Computed values

| Formula | Symmetry | System | measured | Functional | Remark | Result |
|---|---|---|---|---|---|---|
| Al5InN6 | P3m1 | neutral vacancy on the aluminum sublattice (VAl) (site 2 of 5), supercell of 48 atoms | - | PBE0 | doubtful: the moment doesn't fit the electron count, so bands are partly filled on this k-mesh | calculated largest energy gap near the Fermi level 2.254 eV; calculated electronic gap between occupied and empty levels 0.000 eV; net magnetic moment of the simulation cell (spin only) 2 μB; max. atomic spin moment m_s 0.434 μB |
| ordered Mg0.5Zn0.5O | P3m1 | - | Mg0.5Zn0.5O (alloy, P63mc): band gap 4.5 eV (film) | DFT-PBE | - | calculated largest energy gap near the Fermi level 1.564 eV; calculated electronic gap between occupied and empty levels 1.564 eV |
| AlAsB2Sb2 | P3m1 | - | - | DFT-HSE06 | - | calculated largest energy gap near the Fermi level 1.311 eV; calculated electronic gap between occupied and empty levels 1.311 eV |
| Al2AsGaP2 | P1 | - | - | DFT-r2SCAN | - | calculated largest energy gap near the Fermi level 1.919 eV; calculated electronic gap between occupied and empty levels 1.919 eV |
| GeSi5 | Imm2 | - | - | vdW-DF-cx | - | calculated largest energy gap near the Fermi level 0.522 eV; calculated electronic gap between occupied and empty levels 0.522 eV |
| ClCu3S3Te | R3m | - | - | DFT (LDA) | - | calculated largest energy gap near the Fermi level 0.585 eV; calculated electronic gap between occupied and empty levels 0.585 eV |
| BiSbSe3 | R3m | - | - | PBE0 | - | calculated largest energy gap near the Fermi level 1.172 eV; calculated electronic gap between occupied and empty levels 1.172 eV |
| Mo3Se6Te2W | P3m1 | - | - | HSE06@PBE | - | calculated largest energy gap near the Fermi level 0.832 eV; calculated electronic gap between occupied and empty levels 0.832 eV |
| manganese(II) chromite | F-43m | - | MnCr2O4 (Fd-3m): band gap 2.5 eV (single crystal, 10 K, optical conductivity onset from reflectivity) | DFT-r2SCAN | - | calculated largest energy gap near the Fermi level 1.945 eV; calculated electronic gap between occupied and empty levels 1.945 eV |
| silicon(IV) oxide | C2/c | nitrogen replacing oxygen (NO) (site 3 of 3), 12.5% N-doped | undoped SiO2 (phase not stated): band gap 9.0 eV (indirect) | HSE06@PBE | - | calculated largest energy gap near the Fermi level 3.662 eV; calculated electronic gap between occupied and empty levels 2.454 eV; net magnetic moment of the simulation cell (spin only) 1 μB; max. atomic spin moment m_s 0.280 μB |
| strontium titanium trioxide | P4/mmm | ε_biaxial = +1.5%, strain plane (001) | unstrained SrTiO3 (Pm-3m): band gap 3.2 eV (298 K) | HSEsol | - | calculated largest energy gap near the Fermi level 3.203 eV; calculated electronic gap between occupied and empty levels 3.203 eV |
| ordered Sn0.5Ge0.5O2 | Cmmm | chlorine replacing oxygen (ClO) (next to 2 Ge and 1 Sn), 1 of 16 replaced | - | RPBE | - | calculated largest energy gap near the Fermi level 0.510 eV; calculated electronic gap between occupied and empty levels 0.000 eV |
| Al2InN3 | Cmc2_1 | - | - | HSE06@PBE | - | calculated largest energy gap near the Fermi level 3.323 eV; calculated electronic gap between occupied and empty levels 3.323 eV |
| ordered Hg0.25Zn0.75S | P-4m2 | biaxially strained by +1.2% in the ordered crystal's own (001) plane | - | DFT-PBE | - | calculated largest energy gap near the Fermi level 1.231 eV; calculated electronic gap between occupied and empty levels 1.231 eV |
| cadmium(II) telluride | - | - | band gap 1.45 eV (bulk) | DFT-PBE | - | calculated largest energy gap near the Fermi level 0.844 eV; calculated electronic gap between occupied and empty levels 0.844 eV |
| O7Sc2Sn2 | Fd-3m | neutral vacancy on the scandium sublattice (VSc), supercell of 44 atoms | - | DFT (LDA) | - | calculated largest energy gap near the Fermi level 2.777 eV; calculated electronic gap between occupied and empty levels 0.000 eV |
| SSeZr | C2/m | nitrogen replacing sulfur (NS), 12.5% N-doped | undoped SSeZr (alloy, P-3m1): band gap 1.32 eV (optical absorption) | PBE+D3(BJ) | - | calculated largest energy gap near the Fermi level 0.233 eV; calculated electronic gap between occupied and empty levels 0.000 eV |
| Pb2S2SeSn | P3m1 | neutral sulfur on the lead site (SPb) (next to 3 S and 3 Se), supercell of 24 atoms | - | HSE06@PBE | - | calculated largest energy gap near the Fermi level 0.595 eV; calculated electronic gap between occupied and empty levels 0.595 eV |
| elemental sulfur | P3_221 | - | S (Fddd): band gap 2.6 eV (300 K) | HSE06@PBE | - | calculated largest energy gap near the Fermi level 3.575 eV; calculated electronic gap between occupied and empty levels 3.575 eV |
| Sn3GeS4Se4 | P-3m1 | neutral Sn vacancy (next to 3 S and 3 Se), 36-atom cell | - | rev-vdW-DF2 | - | calculated largest energy gap near the Fermi level 0.284 eV; calculated electronic gap between occupied and empty levels 0.284 eV |
| lithium zinc thiophosphate | I-4 | tin replacing phosphorus (SnP), 1 of 5 replaced | undoped LiZnPS4 (I-4): band gap 3.38 eV (powder, optical gap) | DFT-HSE06 | - | calculated largest energy gap near the Fermi level 3.784 eV; calculated electronic gap between occupied and empty levels 0.000 eV; net magnetic moment of the simulation cell (spin only) 0.984 μB; max. atomic spin moment m_s 0.091 μB |
| orthorhombic lanthanum scandium oxide | - | bismuth replacing lanthanum (BiLa), 1 of 8 replaced | undoped LaScO3 (Pnma): band gap 6.0 eV (onset of optical conductivity) | r2SCAN+rVV10+SOC | - | calculated largest energy gap near the Fermi level 3.505 eV; calculated electronic gap between occupied and empty levels 3.505 eV |
| ordered Hf0.75Zr0.25O2 | Amm2 | neutral vacancy on the oxygen sublattice (VO) (site 1 of 6), supercell of 24 atoms | - | HSE06@PBE | - | calculated largest energy gap near the Fermi level 3.584 eV; calculated electronic gap between occupied and empty levels 2.249 eV |
| HfO8Sn3 | C2/m | sulfur replacing oxygen (SO) (site 3 of 3), 1 of 16 replaced | - | HSE06@PBE | - | calculated largest energy gap near the Fermi level 3.568 eV; calculated electronic gap between occupied and empty levels 3.568 eV |